Computed values

## tetragonal HfTiN2 [P4/mmm]
Eliashberg theory (on r2SCAN's linear response, with PBEsol's spin-orbit correction) results
coherence length ξ of the defect-free superconductor from r2SCAN, with any correction for spin-orbit interaction: 30 nm
λ⟨ω²⟩ (r2SCAN, with any SOC correction): 1096 meV²
Allen-Dynes logarithmic average frequency ω_ln (r2SCAN, any SOC correction included): 22.8 meV

## trigonal RbCu3Se2 [P-3m1]
AMSET without the carriers' screening of phonons (r2SCAN's bands fitted to HSE06's, with spin-orbit coupling) results
fraction of electron scattering due to polar phonons in the pure crystal at 600 K: 98 %
n-type power factor anisotropy at 600 K (AMSET, best-axis peak over worst-axis value at the same doping): 1.9
AMSET-calculated best-axis power factor (PF) at 600 K, maximized over electron concentration: 15.2 μW/(cm K²)
electrical conductivity at an electron concentration of 10¹⁹ cm⁻³ and 600 K (AMSET): 18 S/cm
μ_e (n = 10¹⁹ cm⁻³, 600 K, AMSET): 11 cm2/V·s

## zinc-blende CdS [F-43m]
DFT (r2SCAN) results
ΔH_f: -0.81 eV per atom
measured: formation enthalpy = -148 kJ/mol (give or take 0.022, at 298 K, by oxide melt solution calorimetry)

## trigonal Sr3NiOs2O9 [P-3m1]
DFT (r2SCAN) results
crystallographic density D_x: 7.65 g/cm^3
decomposition energy ΔE_d (compound minus competing phases): -35 meV/atom
atomization energy per atom: 5.52 eV per atom

## tetragonal AgZn2AlS4 [I-42m]
DFT (r2SCAN) results
volume: 20.4 Å^3/atom

## cubic UMn [I213]
r2SCAN, Reuss's bound at 300 K results
Reuss bulk modulus K_R at 300 K (r2SCAN): 65.1 GPa

## PrCu2Si2 [I4/mmm]
r2SCAN, for the best-conducting or the mean polarisation results
remark: above a zero of ε1 at 1.11 eV that is too damped to count
energy ħω_pl of the lowest plasma resonance (highest-conductivity or mean polarisation): 15.48 eV

## orthorhombic KNb3O8 [Cmcm]
DD-RSH-CAM with spin-orbit coupling results
computed E_g^dir − E_g (DD-RSH-CAM): 0.14 eV